Task: estimate the MGGAC result for lutetium scandium indium nitride (LuSc2InN4) (Pmmm).
Answer: calculated Eg (direct) 1.219 eV

Q: What does r²SCAN+D3(BJ) give for Pt3TiS6Se2 (P3m1)?
A: The calculated Eg (direct) is 0.261 eV.

Q: What does LMBJ give for Ca4SSe3 (Cmmm)?
A: The calculated Eg (direct) is 2.949 eV.

Task: estimate the HSE06 result for InGa2AsS3 (Cm).
Answer: calculated Eg (direct) 1.598 eV

Q: What does GLLB-SC give for ordered Mg0.5Hg0.5Te (P3m1) (at p = 4 GPa)?
A: The calculated Eg (direct) is 1.062 eV.

As measured, Sr2CuInO3S (P4/nmm) has a band gap of 2.29 eV (powder, diffuse reflectance).
Task: estimate the r2SCAN result for Sr2CuInO3S (P4/nmm).
Answer: calculated Eg (direct) 1.193 eV

Task: estimate the B1WC result for AlZnBSe4 (I-4).
Answer: calculated Eg (direct) 3.389 eV

Task: estimate the r2SCAN result for ScInN2 (I41/amd) (at 5 GPa).
Answer: calculated Eg (direct) 2.332 eV

Task: estimate the HSE06 result for magnesium yttrium oxide (MgY2O4) (Fd-3m).
Answer: calculated Eg (direct) 5.439 eV

Task: estimate the GW (G0W0@HSE06) result for delafossite AlAgO2 (R-3m).
Answer: calculated Eg (direct) 4.611 eV

Task: estimate the HSE06 result for MgBeSn2P2As2 (P1) (+2% biaxial strain in the (001) plane).
Answer: calculated Eg (direct) 1.432 eV, energy relative to the unstrained structure 5.608 meV per atom and average in-plane normal stress (+ tensile, − compressive) 1.874 GPa

Task: estimate the DD-RSH-CAM result for PbCd2Te3 (Imm2).
Answer: calculated Eg (direct) 2.300 eV

Task: estimate the HSE06 result for CaMn2O5 (Pmmn).
Answer: calculated Eg (direct) 2.483 eV and highest spin magnetic moment among all atomic sites 2.788 μ_B

Q: What does AM05+SOC give for sudovikovite (PtSe2) (at the lattice parameters of CrSe2) (remark: doubtful: the gap is so narrow that the bands may be crossed or inverted)?
A: The calculated Eg (direct) is 0.508 eV.

Task: estimate the HSE06 result for fergusonite NbLuO4 (C2/c).
Answer: calculated Eg (direct) 5.321 eV

Measurements on BaMoO4 (I41/a) find an optical gap of 4.43 eV (at an unstated temperature, by optical absorption, on a single crystal).
Q: What does DD-PBE0 give for BaMoO4 (Cmcm) (on the lattice of SrMoO4)?
A: The calculated Eg (direct) is 6.381 eV.